When TaVHfN<sub>3</sub> (P3m1) is calculated with PET-OMat-S (machine-learned potential), the isotropic shear modulus μ (Hill approximation) is 109.1 GPa, the VRH Young's modulus is 286.9 GPa, the elastic stiffness c11 is 384.7 GPa, the elastic stiffness c12 is 162.9 GPa, the elastic stiffness c13 is 217.8 GPa and the elastic stiffness c33 is 356.7 GPa.

When CrCd<sub>2</sub>O<sub>4</sub> (I4/mmm) is calculated with PET-OMat-S (machine-learned potential), the isotropic shear modulus μ (Hill approximation) is 47.07 GPa, the VRH Young's modulus is 127.8 GPa, the elastic stiffness c11 is 202.2 GPa, the elastic stiffness c12 is 149.8 GPa, the elastic stiffness c13 is 110.7 GPa and the elastic stiffness c33 is 206.7 GPa.

When CsCdIBr2 (P4/mmm) is calculated with PBE, the isotropic shear modulus μ (Hill approximation) is 10.29 GPa, the VRH Young's modulus is 26.71 GPa, the elastic stiffness c11 is 38.83 GPa, the elastic stiffness c12 is 15.39 GPa and the elastic stiffness c13 is 12.91 GPa.

When VHfS<sub>4</sub> (P-4m2) is calculated with MACE-MPA-0 (machine-learned potential) (remark: doubtful), the isotropic shear modulus μ (Hill approximation) is 19.47 GPa, the VRH Young's modulus is 54.92 GPa, the ν<sub>H</sub> is 0.410, the polycrystalline longitudinal sound velocity is 4.863 km/s, the polycrystalline shear wave velocity is 1.896 km/s and the Debye characteristic temperature from elastic data is 242.9 K.

We ran PET-OMAD-S (machine-learned potential) on CSi2N4 (P21/m) and found that its isotropic shear modulus μ (Hill approximation) is 124.7 GPa, its VRH Young's modulus is 322.6 GPa, its ν<sub>H</sub> is 0.294, its calculated Vickers hardness (empirical relation) is 18.83 GPa, its polycrystalline longitudinal sound velocity is 11.43 km/s and its polycrystalline shear wave velocity is 6.175 km/s.

Experimentally, MgSiO3 (Ca-poor pyroxene) has a shear modulus of 76 GPa. Experimentally, MgSiO3 (Pbca) has a Poisson's ratio of 0.215 (295 K, Voigt-Reuss-Hill average of measured elastic constants) and a Debye temperature of 732 K (single crystal, from elastic constants, mean sound speed from measured single-crystal elastic constants). Experimentally, MgSiO3 (bridgmanite, Pnma) has a transverse speed of sound of 6.69 km/s. Experimentally, MgSiO3 (orthorhombic) has a longitudinal speed of sound of 8.078 km/s (single crystal, 298 K, Hill average from single-crystal elastic constants, Brillouin scattering). Experimentally, MgSiO3 (phase not stated) has a Young's modulus of 90 GPa (ceramic). When MgSiO<sub>3</sub> (C2/m) is calculated with MACE-MPA-0 (machine-learned potential), the isotropic shear modulus μ (Hill approximation) is 80.39 GPa, the VRH Young's modulus is 198.2 GPa, the ν<sub>H</sub> is 0.233, the polycrystalline longitudinal sound velocity is 8.493 km/s, the polycrystalline shear wave velocity is 5.013 km/s and the Debye characteristic temperature from elastic data is 757.0 K.

We ran PBEsol on MgBe<sub>3</sub>O<sub>4</sub> (Pm) and found that its isotropic shear modulus μ (Hill approximation) is 89.73 GPa, its VRH Young's modulus is 231.2 GPa, its ν<sub>H</sub> is 0.288, its polycrystalline longitudinal sound velocity is 10.07 km/s and its polycrystalline shear wave velocity is 5.494 km/s.

When BaCaSn2O6 (P4/mmm) is calculated with rigid-ion Morse (force field), the isotropic shear modulus μ (Hill approximation) is 89.58 GPa, the VRH Young's modulus is 225.5 GPa, the elastic stiffness c11 is 283.1 GPa, the elastic stiffness c12 is 96.57 GPa, the elastic stiffness c13 is 89.29 GPa and the elastic stiffness c33 is 286.3 GPa.

In the lab, Zr3N4 (Pnma) shows a Young's modulus of 171.5 GPa (film, mean of five paired hardness and modulus readings). We ran MACE-MPA-0 (machine-learned potential) on Zr<sub>3</sub>N<sub>4</sub> (I-43d) and found that its isotropic shear modulus μ (Hill approximation) is 9.93 GPa, its VRH Young's modulus is 28.36 GPa, its elastic stiffness c11 is 66.62 GPa, its elastic stiffness c12 is 64.03 GPa, its elastic stiffness c44 is 27.23 GPa and its ν<sub>H</sub> is 0.427.

When Ga<sub>2</sub>AsBi (P-4m2) is calculated with PET-OMat-S (machine-learned potential) (remark: doubtful: the cell is unstable against strain in DFT), the isotropic shear modulus μ (Hill approximation) is 26.32 GPa, the VRH Young's modulus is 65.63 GPa, the elastic stiffness c11 is 83.73 GPa, the elastic stiffness c12 is 17.66 GPa, the elastic stiffness c13 is 29.98 GPa and the elastic stiffness c33 is 66.17 GPa.

We ran MACE-MPA-0 (machine-learned potential) on MoMnHgAl9 (P-6m2) and found that its isotropic shear modulus μ (Hill approximation) is 14.49 GPa, its VRH Young's modulus is 39.91 GPa, its elastic stiffness c11 is 125.9 GPa, its elastic stiffness c12 is 76.24 GPa, its elastic stiffness c13 is 44.31 GPa and its elastic stiffness c33 is 39.31 GPa.

When ZnCd<sub>5</sub>S<sub>5</sub>Se (P31m) is calculated with PET-OMat-S (machine-learned potential), the isotropic shear modulus μ (Hill approximation) is 18.67 GPa, the VRH Young's modulus is 50.13 GPa, the elastic stiffness c11 is 78.07 GPa, the elastic stiffness c12 is 42.93 GPa, the elastic stiffness c13 is 36.27 GPa and the elastic stiffness c33 is 90.66 GPa.